BeGeN$_{2}$ (Pmc2$_{1}$); an optimally tuned hybrid with spin-orbit coupling; calculated electronic band gap: 5.4 eV [measured: band gap 4.9 eV (powder, diffuse reflectance)]
Ca$_{3}$Y$_{2}$Sc$_{3}$Al$_{4}$ (P4/mmm); r2SCAN; maximum local magnetic moment: 0.06 μ_B; magnetization: 0.03 T; absolute value of the spin polarization at E$_{F}$: 4 %; FM stabilisation energy against the most favourable competing order: 6.9 meV per magnetic atom
NaAu$_{5}$Cd$_{4}$ (P4/mmm); r2SCAN+rVV10; min. plasma freq. over all directions: 5.54 eV; plasma frequency maximized over polarization directions: 8.20 eV; v$_{F}$ (rms): 12.28 10⁵ m/s; bulk resistivity times mean free path, ρ$_{0λ}$: 11.4 10⁻¹⁶ Ω m²; ρ$_{0λ}$ along the optimal transport axis: 9.5 10⁻¹⁶ Ω m²; resistivity × electron MFP, worst axis: 19.5 10⁻¹⁶ Ω m²
cubic perovskite TlMnCl$_{3}$ (Pm$\bar{3}$m); r2SCAN+U+rVV10, averaged at 300 K; direction-averaged hole mass: 2.79 m₀
RbKBe$_{2}$Sb$_{2}$ (P$\bar{6}$m2), temperature: 300, grain: 50; Boltzmann equation in PET-MAD, on a structure that the potential relaxed and DFT didn't; directionally averaged lattice contribution to the thermal conductivity at 300 K (MLFF + BTE): 5.89 W/m·K; κ$_{ph}$ at 300 K along the most thermally conductive direction, from the BTE using a machine learning potential (MLP): 8.18 W/m·K; MLIP-BTE phonon thermal conductivity at 300 K, minimised over all directions: 1.31 W/m·K; ratio of maximum to minimum directional lattice thermal conductivity at 300 K from the Boltzmann transport equation with a machine learning interatomic potential: 6.23; average lattice thermal conductivity without isotope scattering at 300 K from the Boltzmann transport equation with a machine-learned interatomic potential: 5.96 W/m·K; mean relative phonon linewidth at 300 K (BTE, machine-learning potential): 1.0 %
Zn$_{2}$P$_{2}$S$_{6}$ (C2/m); r2SCAN+rVV10; density ρ: 3.23 g/cc; energy relative to competing phases: -3 meV/atom; crystal binding energy relative to isolated atoms: 3.42 eV/atom [measured: density 3.18 g/cm³ (monoclinic)]
ThNI (Pmmn), nonmagnetic calculation; r2SCAN+rVV10; calculated smallest valence-to-conduction band separation at the same k-point: 3.04 eV
Ti2ReB2 (P4/mbm); r2SCAN; lowest principal resistivity ρ$_{min}$ at 300 K (phonon scattering only): 6.47 micro-ohm cm; ρ$_{max}$/ρ$_{min}$ over crystal directions: 2.94; electrical resistivity due to phonon scattering at 77 K, calculated with Ziman's formula and the r2SCAN functional: 0.57 micro-ohm cm; phonon-limited (1/ρ)(dρ/dT) at T = 300 K from r2SCAN: 0.468 % per K; electron transport lifetime τ$_{tr}$ at 300 K (Drude model, r2SCAN): 27.3 fs; plasma energy ħω_p (r2SCAN): 3.94 eV
BaGaSiH (P3m1); HSE06; magnetic moment per atom: 0.0 μB per atom
CaRu$_{2}$P$_{2}$ (I4/mmm); PBEsol; resistivity of a square wire of width 8 nm at 300 K: 28.2 micro-ohm cm
NaAsS$_{2}$ (C2/c); PBEsol (remark: without LO-TO splitting); highest Γ-point phonon frequency: 353 cm-1
LiBa$_{2}$SbTe (P$\bar{6}$m2); r2SCAN+rVV10 (remark: without LO-TO splitting); highest Γ-point phonon frequency: 335 cm-1